Computed values

* Pt4Mg7Ca3(001) surface in C2/m, no. 12: r2SCAN surface formation energy 0.88 J m-2
* AlGaN2(100) surface in Pna2_1, no. 33: r2SCAN surface formation energy 2.14 J m-2
* HgTh2(101) surface in I4/mcm, no. 140: r2SCAN surface formation energy 1.15 J m-2
* GaTaCo2 in Fm-3m, no. 225: r²SCAN+rVV10 ρ 11.95 g/cm3, energy relative to competing phases -112 meV per atom, cohesive energy Ec 5.72 eV per atom, N(EF) 0.18 per eV per atom
* GeI2 in R-3m, no. 166: HSE06 calculated Eg 2.60 eV [experimental value: GeI2 (P-3m1): band gap = 2.59 eV (optical measurement)]
* SnBi4Te7 in P-3m1, no. 164: r²SCAN+rVV10 incompressibility 32 GPa
* In5Ir2 in C2/c, no. 15: r2SCAN ΔEf -0.26 eV per atom
* defect chalcopyrite Ga2ZnTe4: HSE06 calculated direct band gap 1.98 eV, calculated band gap with SOC 1.51 eV [experimental value: band gap = 1.35 eV (defect chalcopyrite, 298 K), band gap = 1.35 eV (defect chalcopyrite, 298 K, structure uncertain)]
* Pd5Mn(11-20) surface in P-62m, no. 189: r2SCAN surface formation energy 1.57 J m-2
* YGe3 in Cmcm, no. 63: r²SCAN+rVV10 particle elongation (Gibbs–Wulff construction) 1.04, Wulff shape flatness 1.08, fraction of the Wulff shape covered by the predominant {hkl} family 26 %, Wulff-averaged surface energy 1.121 J m-2, formation energy of a 5 nm nanoparticle -0.328 eV per atom, ECS sphericity 0.96
* Nb5C4N in I4/m, no. 87: r2SCAN incompressibility 306 GPa
* Zn3SeS2 in Cc, (010) surface: r²SCAN+rVV10 surface formation energy 0.61 J m-2
* Zn2BaO3 in Immm, no. 71, gap: HSE06, wavelength: 589, thickness: 500: r2SCAN calculated Kane energy EP of the lowest direct interband transition 1.81 eV
* Fe2Mn13 in P-1, no. 2: r2SCAN incompressibility 84 GPa
* Al19Ni5Y3 in Cmcm, no. 63: r2SCAN transport spin polarization (negative if minority spins dominate) 0.00 %, ħω_p (minimum over directions) 1.81 eV, maximum directional plasma frequency ωp,max 3.76 eV, ρ × λ 30.3 10⁻¹⁶ Ω m², ρλ along the best axis 17.6 10⁻¹⁶ Ω m², ρλ along the worst axis 56.2 10⁻¹⁶ Ω m²
* CaPb7Al16Te32 in I422: HSEsol ΔEf -0.58 eV per atom
* Ba4KSb3O in I4/mcm, no. 140, missing Sb atom: the study of a defect in HSE06 (with r²SCAN+rVV10's lattice and size correction) HSE06-calculated depth of the deepest antimony vacancy defect level, measured from the nearer of the VBM and CBM 0.40 eV, donor ionisation energy EC − ED calculated with HSE06 0.40 eV
* Mo2LaO6 in P-31m, no. 162: r2SCAN ΔEf -2.53 eV per atom
* Be2MoTa2(111) surface in P4/mbm, no. 127: r2SCAN workfunction 4.38 eV
* PtNd(210) surface in Pnma, no. 62: RPBE DFT (RPBE) adsorption energy for H* -0.34 eV, DFT (RPBE) adsorption energy for S* -1.868 eV, RPBE adsorption energy difference E_ads(H) − E_ads(S) 1.53 eV
* Sr7Cu8MgO16 in C2/m: r²SCAN+U ΔEf -1.92 eV per atom
* VLiSiO4 in Cmcm, no. 63: r²SCAN+U first-stage gravimetric O2 release capacity 5.3 %
* Al2ZnGeN4 in I-42m, no. 121, neutral missing Al atom, under aluminum-rich conditions: r2SCAN formation enthalpy 9.41 eV
* CdMgBr4 in C2/m, no. 12: HSE06 net magnetic moment μ 0.00 μB/atom
* FeTe in I-4m2: r²SCAN+rVV10 cell volume per atom 27.6 A^3/atom [experimental value: FeTe (P63/mmc): volume = 17.67 Å³/atom (diffraction)]
* ZnNa2Si2O6 in Fdd2, no. 43: r2SCAN calculated Eg 4.61 eV
* W2Sr3O9(111) surface in C2/c, no. 15: r2SCAN surface formation energy 0.73 J m-2
* Al4FeMn3 in P4/mmm, no. 123: r2SCAN ρ 5.01 g/cm3, energy relative to competing phases 16 meV per atom, cohesive energy Ec 3.89 eV per atom, N(EF) 0.48 per eV per atom
* hexagonal TiZnO3: r²SCAN+rVV10 modulus of rigidity 66 GPa, Young modulus 179 GPa
* Sb2OF8(001) surface in C2/c, no. 15: r²SCAN+rVV10 surface formation energy 0.12 J m-2
* Sn15GeH64(-111) surface in P1, no. 1: r²SCAN+rVV10 surface formation energy 0.08 J m-2
* RuTa4(231) surface in I4/m, no. 87: r²SCAN+rVV10 surface formation energy 3.33 J m-2